Computed values

tetragonal barium iron fluoride (Ba2FeF6) (I4/mmm); r2SCAN+U; net magnetization: 0.0 μB per atom
tetragonal Ba2SrAlO4F (P4/nmm); HSE06; calculated energy band gap: 4.1 eV
tetragonal yttrium manganese gallium silicide (Y2Mn2GaSi) (P4mm); r2SCAN; maximum local magnetic moment: 3.73 μ_B; magnetization: 0.00 T; abs((N_↑ − N_↓)/(N_↑ + N_↓)) at EF: 0.0 %; energetic preference for ferromagnetism over the lowest-lying alternative ordering: -193 meV per magnetic atom
rhombohedral chromium molybdenum oxide (CrMoO3) (R-3); HSE06; net magnetization: 0.0 μB per atom
monoclinic lithium hafnate (C2/c); r2SCAN; crystal density: 6.69 g/cm³; energy above the convex hull of competing phases: -23 meV per atom; cohesive energy of the solid: 6.01 eV atom⁻¹; vs observed: Li2HfO3 (Cc): density 6.54 g/cm³ (directly measured, not X-ray density)
hexagonal scandium nickel boride (ScNi4B) (P6/mmm), partner: Cu(111); r2SCAN; work of adhesion Wad on Cu(111) (r2SCAN): 3.40 J/m²
cubic strontium manganite; r2SCAN+rVV10; V/N: 11 Å^3/atom; vs observed: SrMnO3 (P63/mmc): volume 11.64 Å³/atom (diffraction)
hexagonal chromium vanadium oxide (CrVO3) (P63/mmc); r2SCAN+U; maximum local magnetic moment: 2.63 μ_B; magnetization: 1.12 T; abs((N_↑ − N_↓)/(N_↑ + N_↓)) at EF: 97 %; energetic preference for ferromagnetism over the lowest-lying alternative ordering: 21 meV per magnetic atom
tetragonal lanthanum manganese silicide (LaMn2Si2) (I4/mmm); r2SCAN; V/N: 18 Å^3/atom; vs observed: volume 17.96 Å³/atom (diffraction)
rutile-type ferrous fluoride; r2SCAN+U; area of the smallest cell lattice-matched to nickel (111) to within 2%: 199 Å²; lattice mismatch strain with Ni(111) at the best simple match: 9.4 %
Mg2NiCo2Se5 (P-4m2); r2SCAN; crystal density: 4.48 g/cm³; energy above the convex hull of competing phases: 63 meV per atom; cohesive energy of the solid: 3.74 eV atom⁻¹
tetragonal dibarium ferrite (P4/mmm); r2SCAN; V/N: 14 Å^3/atom